wurtzite CdSe
functional: DFT-r2SCAN
shear modulus (Hill average): 14.86 GPa
Young's modulus (Hill average): 40.67 GPa
elastic constant C11: 72.31 GPa
elastic constant C12: 44.04 GPa
elastic constant C13: 37.15 GPa
experiment: shear modulus 15.29 GPa (polycrystal, 295 K, from pulse-echo speeds of sound), Young's modulus 42 GPa, C11 74.1 GPa, C12 45.2 GPa (single crystal, 298 K), C13 39.26 GPa (single crystal, 300 K)

alpha-AlNaO2, -1.2% biaxial strain parallel to (0001)
functional: DFT-PBE
remark: without LO-TO splitting
highest zone-center phonon frequency: 667 cm-1

Ga3AsSb2 [No. 156], at the lattice parameters of In3AsSb2
functional: DFT-PBEsol
remark: doubtful
density of states within about 0.2 eV of the Fermi level: 0.078 states/eV per atom

goethite (HFeO2) [Pnma], +1.5% uniaxial strain along [100]
functional: DFT-PBE
hole mass (harmonic mean over directions): 1.485 m_e
largest spin moment on one atom: 3.407 μB
energy relative to the unstrained cell: 0.894 meV/atom
uniaxial stress, positive in tension: 2.153 GPa
experiment: unstrained HFeO2 (Pnma): ordered moment 3.8 μB (powder, for Fe, quoted from Bocquet and Kennedy)